{"compound": "K₂CeSi₆O₁₅", "space_group": "C2/c", "method": "r2SCAN shifted to the HSE06 gap", "photon energy hν at the 1 per micron onset of direct absorption [eV]": 4.53, "computed optical absorption onset relative to E_g [eV]": 0.20, "photon energy hν at the 10 per micron onset of direct absorption [eV]": 4.61, "coefficient of direct absorption for 589 nm light [per μm]": 0.00, "photovoltaic efficiency limit of a 0.5 μm film from direct optical transitions [%]": 0.0}
{"compound": "ε-FeO(OH)", "space_group": "Pmn2₁", "method": "HSE06", "computed direct band gap [eV]": 3.24}
{"compound": "Ca2Pt7GaSi3", "space_group": "I-4m2", "method": "r²SCAN", "abs. cross section per particle volume (small sphere in water, 400–700 nm) [μm²/μm³]": 16, "abs. cross section per particle volume (small sphere in water, 700–1350 nm) [μm²/μm³]": 4.0}
{"compound": "intermetallic Sc₂Rh₄ZnIn", "space_group": "P4/mmm", "method": "r²SCAN", "density of states at the Fermi energy [per eV per atom]": 0.33}
{"compound": "rubidium potassium fluoride (Rb₂KF₃)", "space_group": "Immm", "method": "r²SCAN", "formation energy per atom [eV per atom]": -2.9}
{"compound": "BaBO2(OH)", "space_group": "P21/c", "method": "r²SCAN", "m_e* at 15° from c [m_0]": 0.49, "electron effective mass along b [m_0]": 0.55, "effective electron mass at 15° to the a* axis [m_0]": 0.57}
{"compound": "LaMgSi", "space_group": "Pnma", "method": "r²SCAN", "number of electrons in occupied 5d states per La atom": 2.4, "centre of gravity of the occupied La 5d states with respect to the Fermi energy [eV]": -1.99, "number of electrons in occupied 4f states per La atom": 0.1, "centre of gravity of the occupied La 4f states with respect to the Fermi energy [eV]": -1.61, "number of electrons in occupied 3p states per Si atom": 3.5, "centre of gravity of the occupied Si 3p states with respect to the Fermi energy [eV]": -2.25}
{"compound": "intermetallic CoPd", "space_group": "R3̄m", "method": "r²SCAN", "interband ε_2 averaged over 800–2500 nm": 38}
{"compound": "TiAl3-type HfGa₃", "method": "r²SCAN", "C11 [GPa]": 204, "C12 [GPa]": 98.7, "C13 [GPa]": 54.0, "C33 [GPa]": 208, "C44 [GPa]": 83.9, "C66 [GPa]": 125}
{"compound": "intermetallic LaRu₂Ga₃", "space_group": "P6/mmm", "method": "r²SCAN", "principal EFG component V_zz at the La site [×10²¹ V/m²]": 26.6, "asymmetry parameter of the electric field gradient at La": 0.00, "modulus of the lanthanum nuclear quadrupole coupling e²Qq/h [MHz]": 133, "highest nuclear quadrupole resonance frequency of lanthanum [MHz]": 28.4, "principal EFG component V_zz at the Ru site [×10²¹ V/m²]": 2.10, "asymmetry parameter of the electric field gradient at Ru": 0.00}
{"compound": "cesium copper hydride (CsCuH₂)", "space_group": "R3̄m", "method": "r²SCAN", "mean atoms-in-molecules (AIM) charge on Cs [e]": 0.73, "mean atoms-in-molecules (AIM) charge on Cu [e]": 0.25, "mean atoms-in-molecules (AIM) charge on H [e]": -0.49}
{"compound": "Hf2Ni3Al", "space_group": "P63/mmc", "method": "r²SCAN", "volume per atom [Å³/atom]": 14}
{"compound": "zinc-blende CoO", "space_group": "F-43m", "method": "r2SCAN+U", "shear modulus [GPa]": 37.0, "Young modulus [GPa]": 102, "lateral contraction ratio ν": 0.38, "calculated density [g/cm^3]": 5.25, "modulus of hydrostatic compression [GPa]": 144, "universal anisotropy index A^U": 2.5, "lab value": "CoO (Fm-3m): Young's modulus 170 GPa, bulk modulus 190.5 GPa (powder, high-pressure X-ray diffraction); CoO (fcc, Fm-3m): density 6.45 g/cm³; CoO (rock salt, Fm-3m): shear modulus 72 GPa (single crystal, 300 K, Hill average from single-crystal constants, resonance), Poisson's ratio 0.328 (single crystal, 300 K, Hill average from single-crystal constants, resonance)"}
{"compound": "potassium thallium chloride (KTl₄Cl₅)", "space_group": "Immm", "method": "r2SCAN+rVV10", "principal EFG component V_zz at the K site [×10²¹ V/m²]": 0.48, "asymmetry parameter of the electric field gradient at K": 0.70, "modulus of the potassium nuclear quadrupole coupling e²Qq/h [MHz]": 0.703, "highest nuclear quadrupole resonance frequency of potassium [MHz]": 0.379}
{"compound": "intermetallic Ba₃Mg₂Bi₄", "space_group": "C2/m", "method": "r2SCAN+rVV10", "computed direct band gap [eV]": 0.27, "computed band gap with SOC [eV]": 0.00}
{"compound": "scandium iron germanide (Sc₆FeGe₂)", "space_group": "P6̄2m", "method": "r²SCAN", "resistivity–mean free path product along the worst axis [×10⁻¹⁶ Ω m²]": 81.1, "spin polarization of the current [%]": 0.0}
{"compound": "lithium cerium sulfide (Li₅Ce₃S₈)", "space_group": "R3̄m", "method": "r²SCAN", "net spin moment [μB/atom]": 0.1}
{"compound": "potassium manganese antimonide (KMnSb)", "space_group": "P4/nmm", "method": "r2SCAN+rVV10", "computed hydrostatic deformation potential of the lowest direct gap (dE/d ln V) [eV]": 0.16, "volume scaling exponent of the magnetic moment": 0.16, "modulus of hydrostatic compression [GPa]": 28.1}
{"compound": "intermetallic Sr₂Ga₂Al₃", "space_group": "C2/m", "method": "r²SCAN", "number of electrons in occupied 4s states per Ga atom": 1.3, "centre of gravity of the occupied Ga 4s states with respect to the Fermi energy [eV]": -5.93, "number of electrons in occupied 4p states per Ga atom": 2.6, "centre of gravity of the occupied Ga 4p states with respect to the Fermi energy [eV]": -2.12, "number of electrons in occupied 3p states per Al atom": 2.4, "centre of gravity of the occupied Al 3p states with respect to the Fermi energy [eV]": -2.75}
{"compound": "intermetallic La₂Ru₃Ga₉", "space_group": "Cmcm", "method": "r²SCAN", "plasma energy ħω_p [eV]": 2.21, "v_F,rms [×10⁵ m/s]": 2.57, "bulk resistivity × electron mean free path [×10⁻¹⁶ Ω m²]": 28.7, "ω_p,min [eV]": 1.75, "Drude plasma energy (maximum over directions) [eV]": 2.41, "ρ_0λ along the best axis [×10⁻¹⁶ Ω m²]": 24.6}
{"compound": "calcium silver rhodium fluoride (CaAgRhF₆)", "space_group": "P4₂nm", "method": "HSE06", "computed direct band gap [eV]": 3.85, "computed band gap with SOC [eV]": 3.83}
{"compound": "intermetallic Y₆CoZn", "space_group": "I4/mmm", "method": "r²SCAN", "maximum sphere-projected spin moment [μ_B]": 1.63}
{"compound": "full-Heusler Ru₂TaGa", "method": "r²SCAN", "number of electrons in occupied 4p states per Ga atom": 2.3, "centre of gravity of the occupied Ga 4p states with respect to the Fermi energy [eV]": -4.48}
{"compound": "SrSb₂F₁₂", "space_group": "C2", "method": "r2SCAN+rVV10", "hole density-of-states effective mass [m_0]": 15, "effective density of states for holes at T = 300 K [cm⁻³]": 1.5e+21, "VB1–VB2 splitting [eV]": 0.00}